First-principles data

| Compound | Symmetry | Theory | Remark | Result | experiment |
|---|---|---|---|---|---|
| claudetite (diarsenic trioxide) | P2$_1$/c | r2SCANh | - | lattice constant a 4.575 Å; lattice constant b 13.198 Å; lattice constant c 6.815 Å; cell angle β 127.75 degrees | a = 4.546, b = 13.001 Å (X-ray diffraction, on the paper's own axes) |
| scheelite SrWO4 | I41/a | vdW-DF2 | without LO-TO splitting | highest zone-center phonon frequency 871 cm-1 | highest zone-centre phonon = 921 cm⁻¹ (room-temperature Raman scattering) |
| cubic double perovskite barium zinc tungstate | - | RPBE | - | lattice constant a 8.288 Å | a = 8.118 Å (powder XRD) |
| cerussite (lead carbonate) | - | r2SCAN+rVV10 | - | lattice constant a 5.989 Å; lattice constant b 5.174 Å; lattice constant c 8.515 Å | a = 5.182, b = 8.495, c = 6.144 Å (aragonite type, single crystal, 300 K, Pmcn setting, single-crystal XRD, on the paper's own axes) |